Simulation summary

Formula & Symmetry & Theory & Result & expt. \\
\hline
zirconium palladium aluminum antimonide Zr$_{2}$Pd$_{2}$AlSb & I-42d, no. 122 & DFT-r2SCAN & computed least direct gap slope with log volume -1.12 eV; hydrostatic bulk modulus 128 GPa & - \\
ZnPt3O6 & Cmmm & DFT-r2SCAN & computed least direct gap slope with log volume -2.83 eV; hydrostatic bulk modulus 221 GPa & - \\
C$_{7}$H$_{6}$ClNS & P-1, no. 2 & r2SCAN+rVV10 & computed least direct gap slope with log volume 2.10 eV; hydrostatic bulk modulus 12.4 GPa & - \\
vanadium tungsten oxide V$_{2}$WO$_{8}$ & Cm, no. 8 & DFT-r2SCAN & computed least direct gap slope with log volume 3.11 eV; hydrostatic bulk modulus 64.8 GPa & - \\
CoGaTeO6 & P42nm & r2SCAN+U & computed least direct gap slope with log volume -4.25 eV; hydrostatic bulk modulus 226 GPa & - \\
Pb$_{2}$(PO$_{4}$)I & P2$_{1}$/c, no. 14 & DFT-r2SCAN & computed least direct gap slope with log volume -2.61 eV; hydrostatic bulk modulus 26.0 GPa & - \\
LiNi2P3O10 & P21/m & r2SCAN+U & computed least direct gap slope with log volume -2.90 eV; log moment slope with log volume 0.01; hydrostatic bulk modulus 117 GPa & - \\
In2O3 & Pnma & DFT-r2SCAN & computed least direct gap slope with log volume -5.43 eV; hydrostatic bulk modulus 87.1 GPa & In2O3 (Ia-3): bulk modulus 184 GPa (powder, synchrotron XRD in diamond anvil cell at room temperature) \\